{"compound": "Ru1 Si2", "space_group": "#225", "method": "LDA", "mean atomic volume [Å³ per atom]": 14.7}
{"compound": "Pb3 S2 Te1", "space_group": "#164", "method": "PBE", "remark": "without LO-TO splitting", "top zone-centre optical mode [cm⁻¹]": 212}
{"compound": "B7 N8 Sc1", "space_group": "#8", "method": "PET-OMAD-S+D3(BJ) (machine-learned potential)", "remark": "without LO-TO splitting", "top zone-centre optical mode [cm⁻¹]": 1490}
{"compound": "Hg4 Ni1", "space_group": "#229", "system": "under an applied pressure of 4.5 GPa", "method": "r2SCAN", "minimum optical phonon frequency ω_min at the Γ point (imaginary modes negative) [cm⁻¹]": 31.33}
{"compound": "zinc-blende BeS", "space_group": "#216", "system": "uniaxial [001] strain of +1.5%", "method": "r2SCAN", "ρ_calc [g/cc]": 2.342, "average nearest-neighbor distance ⟨d_NN⟩ [Å]": 2.115, "shortest Be nearest-neighbour distance [Å]": 2.115, "longest Be–X distance (X = first-shell neighbor) [Å]": 2.115, "average transverse strain [%]": -0.408, "lab value": "unstrained BeS (cubic, F-43m): density = 2.36 g/cm³ (298 K)"}
{"compound": "spinel ZnIn2O4", "space_group": "#227", "system": "uniaxial [001] strain of +1.2%", "method": "PBE", "ρ_calc [g/cc]": 6.402, "average nearest-neighbor distance ⟨d_NN⟩ [Å]": 2.102, "shortest Zn nearest-neighbour distance [Å]": 2.061, "longest Zn–X distance (X = first-shell neighbor) [Å]": 2.061, "average transverse strain [%]": -0.410}
{"compound": "As1 Nb6 P5", "space_group": "#44", "method": "PBEsol", "longest Nb–X distance (X = first-shell neighbor) [Å]": 2.580}
{"compound": "CoAgAl", "space_group": "I4mm", "system": "-1.6% uniaxial strain along [001]", "method": "rev-vdW-DF2", "remark": "doubtful", "DOS within ~0.2 eV of E_F [states/eV per atom]": 0.463}
{"compound": "B20 CoSi", "space_group": "P213", "method": "PET-OMat-S (machine-learned potential)", "heat of formation [eV/atom]": -0.61, "lab value": "formation enthalpy = -95 kJ/mol (give or take 0.021, at 298 K, by Knudsen effusion mass spectrometry)"}
{"compound": "ilmenite NaNbO3", "method": "PBE", "remark": "doubtful", "directionally averaged hole effective mass (harmonic mean) [m_0]": 2.627}
{"compound": "ordered W0.5Mo0.5O3", "system": "atomically thin sheet, in-plane ε_xx = ε_yy = +1.5%", "method": "rVV10", "remark": "doubtful", "electron affinity (EA) [eV]": 7.22}
{"compound": "L12 La3In", "space_group": "#221", "method": "r2SCAN", "DOS within ~0.2 eV of E_F [states/eV per atom]": 1.285, "mean Fermi speed [10⁵ m/s]": 3.102, "G_Hill [GPa]": 19.18, "Young's modulus (Voigt–Reuss–Hill average) [GPa]": 49.42, "C11 [GPa]": 58.88, "C12 [GPa]": 28.96}